| crystal | symmetry | system | theory | remark | ω_max(Γ) [cm⁻¹] | experiment |
|---|---|---|---|---|---|---|
| Ge₃Si₇ | Cm | - | SevenNet-l3i5 (machine-learned potential) | without LO-TO splitting | 450 | Ge3Si7 (alloy, Fd-3m): highest zone-centre phonon 499 cm⁻¹ (film, Raman) |
| HfN | P63/mmc | - | r²SCAN | without LO-TO splitting | 656 | - |
| GeSi₃ | C2/m | at 1 GPa | PBEsol | without LO-TO splitting | 506 | Si0.75Ge0.25 (diamond-type random alloy, Fd-3m): highest zone-centre phonon 502 cm⁻¹ (film, 300 K, Raman scattering) |
| alpha-alane (aluminum trihydride) | - | - | PBEsol | without LO-TO splitting | 1937 | - |
| Pb₂SSe | P3m1 | - | PBEsol | without LO-TO splitting | 158 | - |
| wurtzite CdS | P63mc | +2% biaxial strain in the (10-10) plane, other dimensions held | PBEsol | without LO-TO splitting | 278 | CdS (F-43m): highest zone-centre phonon 246 cm⁻¹ (film, 4.1 nm, 100 K, in situ resonant Raman) |
| MgHgZn₂O₄ | P3m1 | +2.25% shear, axes [0001] and [11̄00] | PET-OMAD-S (machine-learned potential) | without LO-TO splitting | 588 | - |
| Pb2InTaO6 | P4/mmm | - | r2SCAN+rVV10 | without LO-TO splitting | 783 | - |
| NiZnSe₂ | R3̄m | (0001)-plane biaxial strain: -2.4%, cell clamped out of plane | PET-OMat-S (machine-learned potential) | without LO-TO splitting | 217 | - |
| SnGePb₆ | P4̄2m | - | r²SCAN | without LO-TO splitting | 165 | - |
| wurtzite gallium monoarsenide | P6₃mc | same cell size and shape as AlAs | PET-MAD-S 1.6 (machine-learned potential) | without LO-TO splitting | 258 | GaAs (P63mc): highest zone-centre phonon 267 cm⁻¹ (nanostructure, Raman scattering at room temperature) |
| GaGe | F-43m | on the lattice of SnGe | PBE | without LO-TO splitting | 127 | - |
| hcp Al | P63/mmc | +1% biaxial strain in the (0001) plane | PBEsol | without LO-TO splitting | 312 | - |
| δ-Ni₂Al₃ | - | - | r²SCAN | without LO-TO splitting | 384 | - |
| BaSnS3 | R3m | - | PET-OMat-S (machine-learned potential) | without LO-TO splitting | 249 | - |
| VNiGe2Si2 | F222 | - | SevenNet-0 (machine-learned potential) | without LO-TO splitting | 256 | - |
| W3Ag | P2/m | - | MACE-MPA-0 (machine-learned potential) | without LO-TO splitting | 157 | - |
| Ga₆N₅P | P3m1 | - | PET-OMat-S (machine-learned potential) | without LO-TO splitting | 673 | - |
| Cd2SeTe | P3m1 | -1.5% biaxial strain in the (0001) plane | PBE | without LO-TO splitting | 166 | - |
| AuBS₂ | I4̄2d | - | MACE-MPA-0 (machine-learned potential) | without LO-TO splitting | 471 | - |
| ZrSnCl₈ | P2 | - | PET-OMAD-S+D3(BJ) (machine-learned potential) | without LO-TO splitting | 398 | - |
| HfVO₄ | P4̄m2 | - | SevenNet-l3i5 (machine-learned potential) | without LO-TO splitting | 644 | - |
| BaSrHf₂O₆ | R3m | - | PBEsol | without LO-TO splitting | 846 | - |
| VSe2 | - | sheet, -1% biaxial strain in its plane | PBEsol | without LO-TO splitting | 360 | - |